First-principles data

Within PBE0, BaCd2P2 (P-3m1) is found to have a calculated bandgap energy of 1.9 eV. Experiment gives BaCd2P2 (P-3m1) a band gap of 1.46 eV (powder, photoluminescence).

WMoRu6 (P-6m2) (-1% biaxial strain in the (0001) plane) was studied in DFT (PBE), where its calculated bandgap energy equals 0.0 eV.

Ge3Si3N8 (R3) (+1% uniaxial strain along [0001], other dimensions held) was studied in HSE06@PBE, where its calculated bandgap energy equals 4.2 eV.

NiO (P42/mmc) (under uniaxial strain of -1% in the [100] direction) was studied in DFT-LDA, where its calculated bandgap energy equals 0.0 eV. As measured, unstrained NiO (Fm-3m) has an optical gap of 3.8 eV (at an unstated temperature, by optical reflectance).

Within HSE06@PBE, cristobalite-type BPO4 (I-4) (+1.6% biaxial strain in the (001) plane) is found to have a calculated bandgap energy of 9.3 eV.

Ta3AlC2 MAX phase ((0001) in-plane biaxial strain of +1.2%) was studied in LAK, where its calculated bandgap energy equals 0.0 eV.

Within PBE0, NaLaSn2O6 (P4/mmm) (at 12 GPa) is found to have a calculated bandgap energy of 4.6 eV.

Li2VNbO6 (R-3) was studied in revPBE, where its calculated bandgap energy equals 1.4 eV.

Within DFT (PBEsol), a two-dimensional crystal of VSeTe (remark: doubtful: the gap is so narrow that the bands may be crossed or inverted) is found to have a calculated bandgap energy of 0.1 eV.

Within DFT-LDA, K2S2O4ClF (Pm) (under uniaxial strain of -1% in the [100] direction) is found to have a calculated bandgap energy of 1.7 eV.

Within GW (G0W0 from PBE), LiBF4 (P-43m) is found to have a calculated bandgap energy of 13.1 eV.

MoTaTe4 (P-6m2) ((0001) in-plane biaxial strain of +2%) was studied in LDA+SOC, where its calculated bandgap energy equals 0.0 eV.

Within DFT (PBE), a two-dimensional crystal of NbO2 is found to have a calculated bandgap energy of 0.0 eV.

Within HSEsol, S (P3221) is found to have a calculated bandgap energy of 2.7 eV. Measurements on S (orthorhombic, Fddd) find a band gap of 2.6 eV.

CsMgI3 (P63/mmc) was studied in r2SCANh, where its calculated bandgap energy equals 4.3 eV. Measurements on CsMgI3 (P63/mmc) find a band gap of 4.8 eV (CsNiCl3 type, approximate value).

Within revPBE, ordered AlAs0.5Sb0.5 (P-4m2) is found to have a calculated bandgap energy of 0.7 eV.

Within DFT (PBE), LuAlO3 (P63/mmc) is found to have a calculated bandgap energy of 3.7 eV.

perovskite YGaO3 (Pnma) was studied in HSE06@PBE, where its calculated bandgap energy equals 5.6 eV.

Within SCAN, Co3NiSi8 (Pm-3m) (+2% uniaxial strain along [110]) is found to have a calculated bandgap energy of 0.0 eV.

HfZrMo4N6 (P312) ((0001) in-plane biaxial strain of +1%) was studied in r2SCAN meta-GGA, where its calculated bandgap energy equals 0.0 eV.

Within HSE06 hybrid DFT, argutite (GeO2) (under 7.5 GPa pressure) is found to have a calculated bandgap energy of 4.0 eV. In the lab, GeO2 (rutile, P42/mnm) at ambient pressure shows a band gap of 4.6 eV.

Ag2CuPb (Pmn21) (fixed Ag2CuSn cell) was studied in r2SCAN meta-GGA, where its calculated bandgap energy equals 0.0 eV.

Within PBE0, 15R-SiC (R3m) is found to have a calculated bandgap energy of 3.6 eV. In the lab, it shows a band gap of 3.02 eV (15R, 0 K, indirect).

Within DFT (PBEsol), Zr3Ti2Ge3 (P63/mcm) is found to have a calculated bandgap energy of 0.0 eV.

TaVSe5 (I4mm) (under 1 GPa pressure) was studied in DFT (PBEsol), where its calculated bandgap energy equals 0.0 eV.

GeS (F-43m) was studied in LDA (VWN), where its calculated bandgap energy equals 0.0 eV. When GeS (phase not stated) is measured, the band gap is 1.65 eV (indirect, bulk).

Within r2SCAN meta-GGA, BaCaTi2O6 (Fm-3m) ((111) in-plane biaxial strain of -1.5%) is found to have a calculated bandgap energy of 2.2 eV.

SnSi4C (P3m1) ((0001) in-plane biaxial strain of -0.8%) was studied in SCAN, where its calculated bandgap energy equals 0.0 eV.

Within rev-vdW-DF2, 2H-WSe2 ((0001) in-plane biaxial strain of +1%) is found to have a calculated bandgap energy of 1.0 eV. Experiment gives unstrained WSe2 (P63/mmc) a band gap of 1.2 eV (indirect).

A two-dimensional crystal of Sn4S2SeTe (fixed Ge4S2SeTe cell) was studied in SCAN (remark: doubtful: it relaxed to a cell whose proportions differ from the given one's by over 8%), where its calculated bandgap energy equals 0.7 eV.

Within r2SCAN meta-GGA, SnO2 (P42/nmc) is found to have a calculated bandgap energy of 1.7 eV. Experimentally, SnO2 (rutile, P42/mnm) has a band gap of 3.8 eV (powder, UV-vis-NIR diffuse reflectance).

Within DFT-LDA, Ru3Ni2Ge2Si3 (Cmmm) is found to have a calculated bandgap energy of 0.0 eV.